Formula; Space group; Theory; Result; observed
α-Ti; -; spline MEAM (force field); elastic constant C44 55.00 GPa; C44 = 46.5 GPa (experimental value quoted from Landolt-Börnstein)
wurtzite HgTe; P63mc; r²SCAN; "elastic constant C44 11.04 GPa; Poisson's ratio (Hill average) 0.349; longitudinal speed of sound in a polycrystal 2.741 km/s; transverse speed of sound in a polycrystal 1.321 km/s; elastic Debye temperature 134.3 K"; HgTe (F-43m): Poisson's ratio = 0.35 (290 K, Hill average from single-crystal stiffnesses), longitudinal speed of sound = 2.76 km/s (298 K), Debye temperature = 147.5 K
PbBi₆S₁₀; R3̄m, #166; PET-OMat-S+D3(BJ) (machine-learned potential); elastic constant C44 19.67 GPa; -
MoSiC₂; P4̄m2, #115; SevenNet-0 (machine-learned potential); elastic constant C44 25.96 GPa; -
IrNi₂Si₆; P3̄m1, #164; PET-OMat-S (machine-learned potential); elastic constant C44 33.93 GPa; -
NbSiC₂; P3m1, #156; PET-OMAD-S (machine-learned potential); "elastic constant C44 29.88 GPa; Poisson's ratio (Hill average) 0.349; longitudinal speed of sound in a polycrystal 7.590 km/s; transverse speed of sound in a polycrystal 3.658 km/s; elastic Debye temperature 532.2 K"; -
CsCl-type LiPb; -; GGA-PBEsol; "elastic constant C44 17.31 GPa; Poisson's ratio (Hill average) 0.324; longitudinal speed of sound in a polycrystal 2.602 km/s; transverse speed of sound in a polycrystal 1.328 km/s; elastic Debye temperature 158.9 K"; -
HfSn₃S₂Se₆; P3m1, #156; SevenNet-l3i5+D3(BJ) (machine-learned potential); "elastic constant C44 9.75 GPa; Poisson's ratio (Hill average) 0.277"; -